Q: What does HSE06 hybrid DFT give for the (100) surface of Ba5P4 in Pnma (8.3 Å film)?
A: The computed band gap is 0.99 eV.

Q: What does vdW-DF2 give for the (10-11) surface of AgAl4 in R-3m (10.0 Å film)?
A: The work function is 4.08 eV.

Task: estimate the r2SCAN meta-GGA result for rock-salt NbC in Fm-3m.
Answer: density of states within about 0.4 eV of the Fermi level 0.352 states/eV per atom

Q: What does DFT (PBEsol) give for a (001)-oriented surface of B20 nickel monosilicide in P2_13 (4.5 Å thick film)?
A: The surface energy is 1.18 J/m².

Task: estimate the r2SCAN meta-GGA result for Sn3Si5Ge4 in P31m.
Answer: volume 24.4 Å³ per atom

Task: estimate the r2SCAN meta-GGA result for TiZrCN in P4mm.
Answer: energy of formation -1.49 eV per atom

Q: What does r2SCAN meta-GGA give for a (11-20)-oriented surface of AlB2-type vanadium diboride (7.5 Å thick film)?
A: The work function is 5.24 eV.
In experiments on VB2 (P6/mmm), the work function is 3.88 eV (probably effective work function, thermionic emission).

Task: estimate the DFT (PBEsol) result for GaSc3B2N6 in Cm (remark: doubtful: it includes the strain energy of another functional's geometry).
Answer: energy of formation -1.12 eV per atom

Q: What does PET-OMat-S (machine-learned potential) give for a (100)-oriented surface of Ga3As2Sb in Imm2 (4.1 Å thick film)?
A: The surface energy is 0.40 J/m².

Q: What does DFT (PBE) give for Al substituting for Ge in GeSi2N4 in Cc (1 in 4)?
A: The lattice constant a is 6.575 Å, the lattice constant b is 9.393 Å, the lattice constant c is 5.719 Å, the mean distance from the doped site to its 4 nearest neighbours is 1.857 Å and the change in volume per atom is 0.117 %.

Task: estimate the DFT (PBE) result for the (11-20) surface of BiInAsSb in R3m (4.1 Å film).
Answer: ionization potential 4.22 eV

Q: What does DFT (PBEsol) give for cadmium substituting for scandium (site 3 of 3) in Sc5InN6 in P-3m1 (1 of 15 replaced)?
A: The lattice constant a is 3.204 Å, the lattice constant c is 15.57 Å, the mean distance from the doped site to its 6 nearest neighbours is 2.394 Å and the change in volume per atom is 0.999 %.

Task: estimate the DFT (PBE) result for L12 ScPd3 in Pm-3m.
Answer: computed band gap 0.00 eV

Q: What does DFT (PBEsol) give for a (11-20)-oriented surface of δ-tungsten mononitride in P-6m2 (5.7 Å thick film)?
A: The work function is 4.55 eV.
Experiment gives WN (phase not stated) a work function of 5 eV.

Task: estimate the DFT (PBEsol) result for the (100) surface of Ti3MoN2 in Imm2 (8.3 Å film).
Answer: surface energy 2.13 J/m²

Task: estimate the DFT (PBEsol) result for a (100) surface slab of Y2AlSnGe2 (around 10 Å in thickness, indices relative to the ordered structure's axes).
Answer: density of states within about 0.2 eV of the Fermi level 0.500 states/eV per atom

Q: What does DFT-LDA give for an isolated sheet of Sn2AsBr in Pmn2_1 (1 ML)?
A: The ionization potential is 5.38 eV.

Q: What does LAK give for the neutral phosphorus vacancy (next to 1 Mo, 2 Ta and 3 W) in Ta2WMoP4 in Cm (24-site supercell, all Δμ = 0 relative to the elemental phases) (remark: doubtful: it includes the strain energy of another functional's geometry)?
A: The defect formation energy is 3.27 eV.

Task: estimate the HSE06@PBE result for cubic BAs in F-43m.
Answer: computed smallest direct gap 4.090 eV
Measurements on it find a smallest direct gap of 4.12 eV (298 K, ellipsometry).

Task: estimate the WC result for Ga2Al2GeO8 in C2/m.
Answer: hole mass (harmonic mean over directions) 2.857 m_e

Q: What does PBE+D3(BJ) give for a sheet of InGaSe2 in R3m (2 layers)?
A: The computed band gap is 1.06 eV.

Task: estimate the DFT (PBEsol) result for Ni2Si in Pnma.
Answer: lattice constant a 4.913 Å, lattice constant b 3.697 Å, lattice constant c 7.006 Å, density 7.591 g/cm³, mean distance to the nearest neighbour 2.299 Å and shortest distance between two atoms 2.291 Å
In experiments on Ni2Si (Pnma), a = 4.992, b = 3.741, c = 7.061 Å (on the paper's own axes) and the density is 7.4 g/cm³ (300 K).

Task: estimate the DFT (PBEsol) result for neutral carbon on the nitrogen site in BaNCSCl in P2_1/m (calculated in a cell of 30 atoms).
Answer: net spin moment of the cell 1 μB and largest spin moment on one atom 0.198 μB

Task: estimate the MACE-MPA-0 (machine-learned potential) result for a (100)-oriented surface of ordered Ge0.5Si0.5O2 in P-42_1m (4.3 Å thick film).
Answer: surface energy 0.88 J/m²